crystal; symmetry; case; theory; remark; result; experiment
triclinic ZnGa₂S₂Te₂; P1, No. 1; neutral Ga antisite on the Zn site (Ga_Zn), 35-atom cell; HSE06; -; "calculated maximum gap around the Fermi energy 1.931 eV; calculated HOMO-LUMO energy gap ΔEHL 0.000 eV"; -
rhombohedral MgCdZn₅O₇; R3m, No. 160; neutral Cd antisite on the Zn site (Cd_Zn) (site 3 of 5), 42-atom cell; r2SCAN; -; "calculated maximum gap around the Fermi energy 0.855 eV; calculated HOMO-LUMO energy gap ΔEHL 0.855 eV"; -
monoclinic ordered In₀.₆₂₅Al₀.₃₇₅P₀.₃₇₅As₀.₆₂₅; Pm, No. 6; Sb at the As position (Sb_As) (site 5 of 5), 1 in 10; GW (G0W0@PBE); -; "calculated maximum gap around the Fermi energy 1.249 eV; calculated HOMO-LUMO energy gap ΔEHL 1.249 eV"; -
monoclinic Na₃Cu₂SbO₆; C2/m, No. 12; Ag at the Cu position (Ag_Cu), 1 in 6; HSE12s; not the ground state; "calculated maximum gap around the Fermi energy 2.672 eV; calculated HOMO-LUMO energy gap ΔEHL 2.672 eV; total spin magnetic moment of the cell 4 Bohr magnetons; maximum local spin moment 0.817 Bohr magnetons"; -
hexagonal ThTl₂F₆; P-62m, No. 189; neutral vacancy on the F sublattice (V_F) (1-fold site), 27-atom cell; HSE06; -; "calculated maximum gap around the Fermi energy 3.677 eV; calculated HOMO-LUMO energy gap ΔEHL 0.257 eV; total spin magnetic moment of the cell 1 Bohr magnetons; maximum local spin moment 0.064 Bohr magnetons"; -
Mg2Zn5O7; Cm; -; PBEsol; -; "calculated maximum gap around the Fermi energy 1.250 eV; calculated HOMO-LUMO energy gap ΔEHL 1.250 eV"; -
Rb2KInF6; I4/m; -; HSE06; -; "calculated maximum gap around the Fermi energy 7.632 eV; calculated HOMO-LUMO energy gap ΔEHL 7.632 eV"; -
tetragonal GdTl₉Te₆; I4/m, No. 87; -; HSE06; -; "calculated maximum gap around the Fermi energy 0.589 eV; calculated HOMO-LUMO energy gap ΔEHL 0.589 eV; maximum local spin moment 7.081 Bohr magnetons"; -
tetragonal ScGa₃Al₂N₆; P-4m2, No. 115; -; HSE06; -; "calculated maximum gap around the Fermi energy 3.653 eV; calculated HOMO-LUMO energy gap ΔEHL 3.653 eV"; -
monoclinic Sr₂ZnNBi; P2₁/m, No. 11; Sb at the Bi position (Sb_Bi), 1 in 6; TM; -; "calculated maximum gap around the Fermi energy 0.202 eV; calculated HOMO-LUMO energy gap ΔEHL 0.202 eV"; -
CuInSnS₄ thiospinel; Imma, No. 74; Cd at the In position (Cd_In), 1 in 4; r2SCAN; -; "calculated maximum gap around the Fermi energy 0.682 eV; calculated HOMO-LUMO energy gap ΔEHL 0.000 eV"; undoped CuInSnS4 (alloy, Fd-3m): band gap = 1.58 eV (80 K, photoluminescence)
NiAs-type MgTe; P6₃/mmc, No. 194; Si at the Mg position (Si_Mg), 12.5% Si; PBEsol+SOC; -; "calculated maximum gap around the Fermi energy 0.938 eV; calculated HOMO-LUMO energy gap ΔEHL 0.938 eV"; undoped MgTe (phase not stated): band gap = 3.6 eV
monoclinic YSeO₃F; P2₁/c, No. 14; -; evGW@r2SCAN; -; "calculated maximum gap around the Fermi energy 7.402 eV; calculated HOMO-LUMO energy gap ΔEHL 7.402 eV"; -
orthorhombic In₂GaAl₄P₇; Imm2, No. 44; -; HSEsol; -; "calculated maximum gap around the Fermi energy 1.919 eV; calculated HOMO-LUMO energy gap ΔEHL 1.919 eV"; -
triclinic In₆GaP₄As₃; P1, No. 1; -; HSE06; -; "calculated maximum gap around the Fermi energy 0.968 eV; calculated HOMO-LUMO energy gap ΔEHL 0.968 eV"; -
orthorhombic ZnP₂O₄H₄; Pmma, No. 51; neutral vacancy on the Zn sublattice (V_Zn), 44-atom cell; HSE06+D3(BJ); -; "calculated maximum gap around the Fermi energy 4.953 eV; calculated HOMO-LUMO energy gap ΔEHL 0.729 eV; total spin magnetic moment of the cell 2 Bohr magnetons; maximum local spin moment 0.483 Bohr magnetons"; -
rhombohedral Cs₂K₂CdP₂; R-3m, No. 166; -; LDA; -; "calculated maximum gap around the Fermi energy 0.574 eV; calculated HOMO-LUMO energy gap ΔEHL 0.574 eV"; -
wurtz-stannite AgCd₂GaS₄; -; -; PBEsol; -; "calculated maximum gap around the Fermi energy 1.017 eV; calculated HOMO-LUMO energy gap ΔEHL 1.017 eV"; optical gap = 2.15 eV (orthorhombic, 300 K)
monoclinic HfS₃; P2₁/m, No. 11; Mg at the Hf position (Mg_Hf), 12.5% Mg; HSE06+D3; doubtful: the cells may be in different spin or electronic states, so their differences needn't come from the stated change; "calculated maximum gap around the Fermi energy 0.987 eV; calculated HOMO-LUMO energy gap ΔEHL 0.987 eV; total spin magnetic moment of the cell 2 Bohr magnetons; maximum local spin moment 0.323 Bohr magnetons"; undoped HfS3 (ZrSe3 type, P21/m): optical gap = 2.8 eV (optical absorption)
tetragonal ordered Mg₀.₂₅Cd₀.₂₅Zn₀.₅O; I-4, No. 82; neutral vacancy on the Mg sublattice (V_Mg), 32-atom cell; PBE0; -; "calculated maximum gap around the Fermi energy 2.330 eV; calculated HOMO-LUMO energy gap ΔEHL 2.330 eV; total spin magnetic moment of the cell 2 Bohr magnetons; maximum local spin moment 0.431 Bohr magnetons"; -
spinel Mg₂GeO₄; -; C at the O position (C_O), 1 in 32; DD-r2SCANH; -; "calculated maximum gap around the Fermi energy 5.848 eV; calculated HOMO-LUMO energy gap ΔEHL 5.848 eV; total spin magnetic moment of the cell 2 Bohr magnetons; maximum local spin moment 0.880 Bohr magnetons"; Mg2GeO4 (spinel, Fd-3m): optical gap = 5.1 eV (film, spectroscopic ellipsometry)
orthorhombic Sr₂SnO₄; Cmce, No. 64; Y at the Sr position (Y_Sr), 1 in 8; HSE06; -; "calculated maximum gap around the Fermi energy 3.921 eV; calculated HOMO-LUMO energy gap ΔEHL 0.000 eV"; undoped Sr2SnO4 (Cmce): optical gap = 4.6 eV (roughly, at an unstated temperature, by optical absorption)
ilmenite MgTiO₃; -; -; DD-r2SCANH; -; "calculated maximum gap around the Fermi energy 6.173 eV; calculated HOMO-LUMO energy gap ΔEHL 6.173 eV"; band gap = 3.7 eV (298 K)
monoclinic Ag₂SiS₃; P2₁/c, No. 14; Au at the Ag position (Au_Ag) (3-fold site), 1 in 8; r2SCAN; -; "calculated maximum gap around the Fermi energy 2.007 eV; calculated HOMO-LUMO energy gap ΔEHL 2.007 eV"; -
monoclinic Si₂CN₄; Pc, No. 7; -; HSE06; -; "calculated maximum gap around the Fermi energy 5.799 eV; calculated HOMO-LUMO energy gap ΔEHL 5.799 eV"; -
BaSi2; P4332; Eu substituting for Ba, 1 in 8; HSE06; -; "calculated maximum gap around the Fermi energy 0.399 eV; calculated HOMO-LUMO energy gap ΔEHL 0.399 eV; total spin magnetic moment of the cell 7 Bohr magnetons; maximum local spin moment 6.720 Bohr magnetons"; "undoped BaSi2 (orthorhombic, BaSi2 type, Pnma): band gap = 1.3 eV (300 K, indirect; one of two listed values)"
monoclinic K₄AgAuP₂; C2/m, No. 12; neutral P antisite on the Ag site (P_Ag), 32-atom cell; r2SCAN+D3(BJ); -; "calculated maximum gap around the Fermi energy 1.086 eV; calculated HOMO-LUMO energy gap ΔEHL 1.086 eV"; -
cubic BaZrO₃; Pm-3m, No. 221; -; DD-PBE0; -; "calculated maximum gap around the Fermi energy 5.193 eV; calculated HOMO-LUMO energy gap ΔEHL 5.193 eV"; band gap = 5.3 eV (cubic perovskite)
tetragonal Na₂MgSnSe₄; I-4, No. 82; Cd at the Na position (Cd_Na) (site 1 of 2), 1 in 8; MS0; -; "calculated maximum gap around the Fermi energy 2.080 eV; calculated HOMO-LUMO energy gap ΔEHL 0.000 eV"; -
trigonal ordered Mg₀.₃₇₅Hg₀.₁₂₅Zn₀.₅Te; P3m1, No. 156; neutral Zn antisite on the Mg site (Zn_Mg) (site 2 of 3), 48-atom cell; HISS; -; "calculated maximum gap around the Fermi energy 1.736 eV; calculated HOMO-LUMO energy gap ΔEHL 1.736 eV"; -
Pt3TeS5; -; neutral S vacancy (site 3 of 5) in a sheet, 27-atom cell; HSE03; -; "calculated maximum gap around the Fermi energy 0.810 eV; calculated HOMO-LUMO energy gap ΔEHL 0.810 eV"; -
orthorhombic Rb₂PdF₃Br; Amm2, No. 38; neutral vacancy on the Pd sublattice (V_Pd), 28-atom cell; HSE06; -; "calculated maximum gap around the Fermi energy 1.617 eV; calculated HOMO-LUMO energy gap ΔEHL 1.236 eV; total spin magnetic moment of the cell 2 Bohr magnetons; maximum local spin moment 0.515 Bohr magnetons"; -